Calculated properties

formula; space group; system; method; remark; V/N [Å^3/atom]; experimental value
HgGeO₃; R3̄c; -; revPBE; -; 11.4; -
Ir₂Cu₃Ni₃; P2/c; periodic 2/2 multilayer; PET-OMat-S (machine-learned potential); -; 12.4; -
HfNbCN; R3m; periodic 4/4 multilayer; MACE-MPA-0 (machine-learned potential); -; 11.6; -
CdHg₂Zn₃Se₆; Cm; -; GGA-PBE; -; 26.9; -
LiLaCdSbAs; Pmmm; 1 + 1 superlattice; r²SCAN; -; 24.1; -
4H-metallic silver; -; -; GGA-PBEsol; -; 16.7; volume 18.04 Å³/atom (diffraction)
HfSnO₄; P2₁/c; -; GGA-PBEsol; -; 12.4; -
HfZrTa₂Se₈; P2/m; -; rev-vdW-DF2; -; 23.2; -
PdAuCu₂Sn₄; P2/m; periodic 1/1 multilayer; PET-MAD-S 1.6 (machine-learned potential); -; 20.2; -
TaNbC; P3m1; -; GGA-PBE; -; 14.0; -
TiSnSe₄; P3m1; -; SevenNet-l3i5+D3(BJ) (machine-learned potential); -; 23.6; -
AgCuIn₂Se₂S₂; C2; periodic 1/1 multilayer; GGA-PBE; -; 25.2; -
Cd₄TeSSe₂; P3m1; periodic 3/3 multilayer; GGA-PBEsol; -; 28.8; -
AgAuTl₂O₄; P6̄m2; -; SevenNet-0 (machine-learned potential); -; 17.1; -
TaC (tantalum(IV) carbide); P6₃mc; -; GGA-PBEsol; -; 13.7; TaC (Fm-3m): volume 11.04 Å³/atom (diffraction)
TiVMo₂N₄; P6̄m2; periodic 2/2 multilayer; PET-OMat-S (machine-learned potential); -; 9.7; -
KLiTaNbO₆; R3; periodic 1/1 multilayer; r2SCAN+D3(BJ)-ATM; -; 12.4; -
Co₂Cu₂AlGaAs₂; Pm; periodic 1/1 multilayer; SevenNet-l3i5 (machine-learned potential); doubtful: it relaxed to a cell whose proportions differ from the given one's by over 8%; 13.9; -
α-stannous selenide; -; -; LDA; -; 25.9; SnSe (Fm-3m): volume 27.27 Å³/atom (diffraction)
CoIrNi2Cu4; Pc; 2 + 2 superlattice; PET-OMat-S (machine-learned potential); -; 11.9; -
Cd₂Zn₂SeTe₃; Pmm2; -; GGA-PBE; -; 31.1; -
In₂ScGaN₄; P3m1; periodic 2/2 multilayer; GGA-PBEsol; -; 14.1; -
CdI2-type hafnium(IV) sulfide; -; -; PBE+D3(BJ); -; 21.6; -
Ga₃AlP₂SbAs; Pm; periodic 2/2 multilayer; GGA-PBE; -; 23.6; -